Formula & Symmetry & Case & lab value & Method & Volume [Å³/atom] \\
\hline
SrIrTcO6 & P-31c & - & - & r²SCAN & 14 \\
Mn3Rh4Te & R-3m & - & - & r²SCAN & 15 \\
CoNi4Si & Amm2 & - & - & r²SCAN & 11 \\
CsAgSc2S4 & R-3m & - & - & r2SCAN+rVV10 & 22 \\
U3Ir3In3H2 & P-62m & - & - & r²SCAN & 18 \\
SrAgSi & P-6m2 & - & - & PBE & 25 \\
TmMn4Ge & Cmcm & - & - & r²SCAN & 17 \\
iron(III) iodate & P63 & - & - & r2SCAN+rVV10 & 14 \\
Sr2FeSiO6 & Fm-3m & - & - & PBE+U & 11 \\
SrBiF6 & Cmme & - & - & r²SCAN & 15 \\
CeB4C2 & I4/mmm & - & - & r²SCAN & 8 \\
lithium tungstate & I-4 & - & Li2WO4 (C2/c): volume 10.36 Å³/atom (diffraction) & PBE & 14 \\
Ca4PbO5 & R-3m & non-spin-polarized & - & r2SCAN+rVV10 & 14 \\
Cs2MgHfTe4 & C222 & - & - & r2SCAN+rVV10 & 42 \\
MgFe2O4 & Imma & - & MgFe2O4 (P4122): volume 9.98 Å³/atom (diffraction) & r2SCAN+rVV10 & 10 \\
La4NpN5 & I4/mmm & - & - & r²SCAN & 18 \\
Mg4ZnPbBi2 & R3m & - & - & r²SCAN & 27 \\
Co8O9 & P-31m & - & - & r2SCAN+U & 10 \\
LiBeAsO3 & P21 & - & - & HSE06 & 12 \\
GdPtSi & I41md & - & - & r²SCAN & 20 \\
ZrNiAl-type YPdAl & - & - & - & PBE & 20 \\
MnGe2 & I4/mcm & - & - & r²SCAN & 15 \\
inverse spinel Mn2FeO4 & Imma & - & - & r2SCAN+U & 11 \\
CsNaZrS3 & Cmcm & - & - & r2SCAN+rVV10 & 28 \\
BaUTiO6 & P4/nmm & - & BaUTiO6 (P21/c): volume 15.32 Å³/atom (diffraction) & r2SCAN+U & 15 \\
CsIrSe2 & P63/mmc & - & - & PBE & 26 \\
GdLuPb & P63/mmc & - & - & r²SCAN & 28 \\
KLi(N3)2 & C2/c & - & - & r²SCAN & 15 \\
EuIrIn4 & Cmcm & - & volume 23.69 Å³/atom (293 K, diffraction) & r²SCAN & 24 \\
Ca3WO6 & P21/c & - & volume 12.91 Å³/atom (diffraction) & PBE & 13 \\
RbK2As7 & Cc & - & - & r²SCAN & 34 \\
Bi2SeSF2 & P4/nmm & - & - & HSE06+D3 & 18 \\